DFT results

YGa in Cmcm, structure from r2SCAN relaxation; RPA; formation enthalpy: -0.75 eV/atom; vs experimental value: formation enthalpy -140 kJ/mol, or -0.74 eV/atom (powder, high-temperature direct synthesis calorimetry)
NaInTe<sub>2</sub> in I4/mcm; rVV10; formation enthalpy: -0.56 eV/atom
fluorite-type LuH<sub>2</sub>; r²SCAN+D4; formation enthalpy: -0.82 eV/atom; vs experimental value: formation enthalpy -208 kJ/mol
SiI<sub>4</sub> in Pa-3; SCAN; formation enthalpy: -0.38 eV/atom; vs experimental value: formation enthalpy -45.3 kcal/mol (298 K)
PbCuAsS3 in Pmn21; optB88-vdW; formation enthalpy: -0.37 eV/atom
millerite (NiS) in R3m; MS2; formation enthalpy: -0.41 eV/atom; vs experimental value: formation enthalpy -82 kJ/mol (millerite, 298.15 K)
SrAuSi<sub>3</sub> in I4mm; vdW-DF2; formation enthalpy: -0.17 eV/atom
Ba2ZnWO6 in Fm-3m; B3LYP; formation enthalpy: -2.64 eV/atom
orthorhombic PbBr<sub>2</sub>; r²SCAN; formation enthalpy: -1.07 eV/atom; vs experimental value: formation enthalpy -278.7 kJ/mol, or -0.9628 eV/atom (standard enthalpy quoted from a thermochemical table)
LaOs2 in P63/mmc; HSE06, corrected for spin-orbit coupling; formation enthalpy: -0.02 eV/atom
CsBi<sub>4</sub>Te<sub>6</sub> in C2/m; PBE; formation enthalpy: -0.38 eV/atom
RbSc(SeO<sub>3</sub>)<sub>2</sub> in P6<sub>3</sub>mc; PBE+D3; formation enthalpy: -1.79 eV/atom
KBO<sub>2</sub> in R-3c; BEEF-vdW; formation enthalpy: -2.33 eV/atom; vs experimental value: formation enthalpy -994.96 kJ/mol (298 K)
alpha-Mn<sub>2</sub>O<sub>3</sub> in Pbca; PBE0; formation enthalpy: -1.91 eV/atom; vs experimental value: formation enthalpy -958 kJ/mol (orthorhombic)
BaZnF<sub>4</sub> in Cmc2<sub>1</sub>; revPBE+D3; formation enthalpy: -3.05 eV/atom
MnBr<sub>2</sub> in P-3m1; r²SCANh; formation enthalpy: -1.37 eV/atom; vs experimental value: formation enthalpy -384.9 kJ/mol (hexagonal, 298 K)